{"compound": "CsSc2Sb2", "space_group": "I4/mmm", "method": "r²SCAN+rVV10", "shear modulus [GPa]": 13, "Young's modulus [GPa]": 32}
{"compound": "Cl2O3Si2", "space_group": "#199", "experiment": "Cl2O3Si2 (R-3): volume = 20.34 Å³/atom (291 K, diffraction)", "method": "r²SCAN+rVV10", "volume per atom [Å³/atom]": 21.9}
{"compound": "CuGaMo8N32Zn22", "space_group": "#8", "method": "r²SCANh", "volume per atom [Å³/atom]": 12.0}
{"compound": "(110)-oriented GeO6SSe surface", "space_group": "#198", "method": "r²SCAN+rVV10", "surface energy σ [J/m^2]": 0.99}
{"compound": "(111)-oriented Al5Mo7N14 surface", "space_group": "#63", "method": "r2SCAN", "surface energy σ [J/m^2]": 2.67}
{"compound": "C54 NbSi2", "space_group": "Fddd", "system": "(311) surface, slab: large", "method": "r2SCAN", "meta-GGA (r2SCAN) adsorption energy for *F [eV]": -1.97}
{"compound": "Li31ZnO(CN2)15(OH)", "space_group": "Cm", "method": "r²SCAN+rVV10", "theoretical density [g cm⁻³]": 1.65, "decomposition energy (negative if stable) [meV per atom]": 20, "cohesive energy [eV atom⁻¹]": 4.81}
{"compound": "ZnGe2I6", "space_group": "P-3m1", "method": "r²SCAN+rVV10", "volume per atom [Å³/atom]": 34.2}
{"compound": "Ba3V2S8", "space_group": "C2/c", "system": "(100) surface, slab: large", "method": "the study of adsorption in HSE06+D4 (starting from r²SCAN's structures)", "H adsorption energy (HSE06+D4) [eV]": 0.28}
{"compound": "titanium diantimonide (TiSb2)", "space_group": "#58", "system": "(110)-oriented surface", "method": "r²SCAN+rVV10", "work function [eV]": 4.78}
{"compound": "GeP4SnZn2", "space_group": "#82", "method": "r2SCAN", "theoretical density [g cm⁻³]": 4.36, "decomposition energy (negative if stable) [meV per atom]": 7, "cohesive energy [eV atom⁻¹]": 3.23}
{"compound": "B2HfNiO6", "space_group": "#148", "method": "r2SCAN", "volume per atom [Å³/atom]": 9.6}